monoclinic ordered In$_{0.1}$Ga$_{0.1}$Al$_{0.8}$As$_{0.4}$P$_{0.6}$ (Pm, No. 6) ((001) plane strained biaxially by +0.75%) was studied in HSE06, where its longest distance from Al to its first shell of neighbours equals 2.467 Å and its strain normal to the (001) plane equals -0.377 %.

monoclinic GeIBr$_{2}$ (C2/m, No. 12) (external pressure of 2 GPa) was studied in r2SCAN+D3(BJ), where its hole mass (harmonic mean over directions) equals 1.785 m_e.

Within r2SCAN+D4, tetragonal ordered Ga$_{0.2}$Al$_{0.8}$As$_{0.4}$Sb$_{0.6}$ (I$\bar{4}$m2, No. 119) ((001) plane strained biaxially by -1%) is found to have a computed band gap of 1.23 eV.

RhPdAs (P4/nmm) was studied in HISS, where its lowest optical phonon at the zone centre (negative if imaginary) equals 58.68 cm⁻¹.

Within PBEsol, tetragonal Mg$_{2}$La$_{2}$Sb$_{2}$As (I4/mmm, No. 139) is found to have a bulk modulus of 54 GPa.

Experimentally, KO (Cmce) has a = 6.736, b = 7.001, c = 6.479 Å (diffraction, on the paper's own axes). Experimentally, unstrained KO (Cmce) has a density of 2.4 g/cm³. Within HSE06, orthorhombic dipotassium peroxide (Cmce, No. 64) (-1.5% axial strain in the [100] direction) is found to have a lattice constant a of 6.644 Å, a lattice constant b of 7.024 Å, a lattice constant c of 6.544 Å, a density of 2.397 g/cm³, a mean distance to the nearest neighbour of 2.085 Å and a shortest distance from O to its first shell of neighbours of 1.491 Å.

Within r2SCAN, orthorhombic Ba$_{3}$GeAlSn$_{2}$ (Imm2, No. 44) is found to have a density of states within about 0.2 eV of the Fermi level of 0.465 states/eV per atom, a shear modulus (Hill average) of 21.77 GPa, a Young's modulus (Hill average) of 53.78 GPa, a Poisson's ratio (Hill average) of 0.235, a longitudinal speed of sound in a polycrystal of 3.523 km/s and a transverse speed of sound in a polycrystal of 2.073 km/s.

monoclinic C$_{4}$H$_{9}$As$_{7}$ (P2$_{1}$/m, No. 11) was studied in r2SCAN+D3(BJ), where its formation energy equals 0.26 eV per atom.